Calculated properties

With PET-OMAD-S (machine-learned potential), we obtain for Sb3GaPAs3 (#25) a min. optical phonon freq. at Γ (imag. as negative) of 48.78 cm^-1. Calculations on lithium hexachloroniobate (LiNbCl6) (#148) with PW91 yield a me* of 1.88 m_0. Calculations on bcc cobalt with GGA-PBE yield an electronic DOS in a window of about ±0.2 eV centered on the Fermi energy of 1.502 states/eV per atom, a mean Fermi speed of 3.203 10⁵ m/s, a spin polarisation near the Fermi level of -80.53 % and a maximum site-projected spin moment of 1.765 Bohr magnetons. In experiments on Co (Im-3m), the ordered moment is 1.7 μB (film, for Co). With PBE+U, we obtain for Na2CrF5 (C2/c) a net magnetic moment μ of 0.38 μB/atom. With PET-OMat-S (machine-learned potential), we obtain for Sc2Y3BN6 (#156) a volume of 12.1 A^3/atom. Calculations on a free-standing 2D crystal of GaIn3Se3S (in-plane εxx = εyy = +0.75%) with GGA-PBEsol yield an ionization potential (IP) of 6.02 eV. With GGA-PBE, we obtain for Ti3CaBa2O9 (#38) (+1.5% equibiaxial strain in (001)) a lattice parameter a of 3.997 Å, a length of lattice vector b of 5.788 Å, a unit-cell edge length c of 17.12 Å, a crystal density of 5.050 g/cm^3, a mean nearest-neighbour distance of 2.043 Å and a smallest first-neighbour distance of oxygen of 1.833 Å. With LDA (VWN), we obtain for B2 MnPd (Pm-3m) (-2% uniaxial strain along [001]) a net magnetic moment μ of 0.00 μB/atom. With r²SCAN, we obtain for Cd2Pt2RuCr (#160) a maximum site-projected spin moment of 3.608 Bohr magnetons. Calculations on hexagonal diamond silicon with GW (G₀W₀@LDA) yield a calculated Eg^dir of 1.607 eV. Experimentally, Si (Fd-3m) has a smallest direct gap of 3.29 eV (single crystal, 300 K, low-field Schottky-barrier electroreflectance). With PBEsol0, we obtain for Ga5InAs6 (#156) ([0001] axis strained uniaxially by -3%) a calculated Eg^dir of 1.469 eV. Calculations on MoNb5N6 (#38) with PET-OMAD-S (machine-learned potential) yield a heat of formation of -1.18 eV atom⁻¹. With WC, we obtain for Au2Nb (#191) (pressurized to 3 GPa) (remark: doubtful) a mean Fermi speed of 6.341 10⁵ m/s. Calculations on cadmium titanium oxide (CdTiO3) (#167) with optB88-vdW yield a calculated Eg^dir of 2.147 eV. Measurements on CdTiO3 (Pnma) find a band gap of 2.8 eV (powder, diffuse reflectance). With GGA-PBEsol, we obtain for SrZn2PAs (P3m1) a hole effective mass (harmonic mean over directions) of 0.166 m_0. Calculations on wurtzite gallium antimonide (#186) with GGA-PBEsol (remark: without LO-TO splitting) yield a highest Γ-point phonon frequency of 222 cm^-1. As measured, GaSb (zinc blende, F-43m) has a highest zone-centre phonon of 225.6 cm⁻¹ (Raman scattering). With RPBE, we obtain for rutile-type silicon dioxide a hole effective mass (harmonic mean over directions) of 1.323 m_0. Calculations on Cd2Sn3MgO6 (#99) (pressurized to 3 GPa) with r²SCAN (remark: doubtful: the gap is so narrow that the bands may be inverted) yield a me* of 1.23 m_0. Calculations on Pb6S3SeTe2 (#12) with GGA-PBE yield a Voigt–Reuss–Hill shear modulus of 26.34 GPa, a VRH-averaged elastic modulus E of 66.34 GPa, a Poisson's ratio (Voigt–Reuss–Hill average) of 0.260, a polycrystalline longitudinal sound velocity of 3.253 km/s and a polycrystalline shear wave velocity of 1.853 km/s. With rev-vdW-DF2, we obtain for ordered GeS0.25Se0.75 (#25) (pressurized to 4.5 GPa) a lattice parameter a of 3.887 Å, a length of lattice vector b of 3.899 Å, a unit-cell edge length c of 10.68 Å, a crystal density of 5.739 g/cm^3, a mean nearest-neighbour distance of 2.495 Å and a smallest first-neighbour distance of germanium of 2.380 Å. Calculations on CoLiF4 (#14) ([100] axis strained uniaxially by -2%) with RPBE (remark: not the ground state) yield a net magnetic moment μ of 0.67 μB/atom. Calculations on W3Nb2TaC5 (#8) (+2% equibiaxial strain in (010)) with r²SCAN yield a longest C–neighbour distance in the first coordination sphere of 2.323 Å and an out-of-plane strain normal to (010) of -1.330 %. Calculations on zinc telluride (ZnTe) (pressurized to 4 GPa) with GGA-PBE yield a ⟨ε∞⟩ of 8.803. When ZnTe (F-43m) at ambient pressure is measured, the electronic permittivity is 7.28 (300 K). With HSE06, we obtain for YCd4SbO4 (P4/mmm) (at 7.5 GPa) a calculated band gap Eg of 1.03 eV.